When an ultrathin sheet of ordered Sn0.5Ge0.5Sb2Te4 in P2/m, #10 (2 layers) is calculated with DFT-r2SCAN, the E_vac − E_VBM is 4.67 eV.
We ran DFT-PBEsol on the (100) facet of CdZn2Te3 in I-4m2, #119 (8.8 Å film) and found that its E_vac − E_VBM is 5.18 eV.
When an ultrathin sheet of Sb2Se3 in Pnma, #62 (1 layer) is calculated with PBE+D3(BJ), the E_vac − E_VBM is 5.17 eV. Experimentally, Sb2Se3 (orthorhombic, Pbnm setting, Pnma) has an ionisation energy of 5.13 eV ((100) face, XPS valence band edge and secondary electron cut-off).
We ran PBE0@PBE on the (100) facet of BaCdAsF in P4/nmm, #129 (6.6 Å film) and found that its E_vac − E_VBM is 4.27 eV.
When the (100) facet of Li2Sr2CTe in Pmn2_1, #31 (6.2 Å film) is calculated with PBE+D3(BJ), the E_vac − E_VBM is 2.92 eV.
We ran HSE06@PBE on an ultrathin sheet of brucite MgH2O2 in P-3m1, #164 (2 layers) and found that its E_vac − E_VBM is 5.90 eV.
When the (10-10) surface of wurtzite InSb in P63mc (16.2 Å film) is calculated with DFT-PBE, the E_vac − E_VBM is 4.51 eV. When InSb (F-43m) is measured, the ionisation energy is 4.8 eV (photoemission threshold).
We ran DFT-PBE on the (10-10) facet of ordered Mg0.5Zn0.5Se in P6_3mc, #186 (7.2 Å film) and found that its E_vac − E_VBM is 5.89 eV.
When an ultrathin sheet of Bi3SbTe6 in Cm, #8 (1 layer) is calculated with PBE+D3(BJ), the E_vac − E_VBM is 5.23 eV.
We ran DFT-PBEsol on a neutral vacant Sn site (Va_Sn) (next to 5 S and 1 Se) in a sheet of TiSn3S7Se (36-atom cell) (remark: doubtful) and found that its E_vac − E_VBM is 5.85 eV.
We ran DFT-PBE on the (110) facet of zinc blende GaSb (4.4 Å film) and found that its E_vac − E_VBM is 4.84 eV. In experiments on it, the ionisation energy is 4.91 eV ((110) face).
We ran DFT-PBE on the (10-10) facet of PbSn2SSe2 in P-3m1, #164 (14.5 Å film) and found that its E_vac − E_VBM is 4.45 eV.
We ran r2SCAN+D3(BJ) on the (11-20) surface of Zn5SeTe4 in R3m (4.2 Å film) and found that its E_vac − E_VBM is 5.69 eV.
We ran PBE0@PBE on the (11-20) facet of CuPt-ordered GaP0.5As0.5 (3.9 Å film) and found that its E_vac − E_VBM is 6.14 eV.
When an ultrathin sheet of 3R-WS2 in R3m, #160 (1 layer) is calculated with r2SCAN+D3(BJ)-ATM, the E_vac − E_VBM is 5.93 eV. As measured, WS2 (R3m) has an ionisation energy of 5.74 eV (film, 1 layer).
When the (11-20) surface of Al2PAs in R3m (5.9 Å film) is calculated with PBE+D4, the E_vac − E_VBM is 5.45 eV.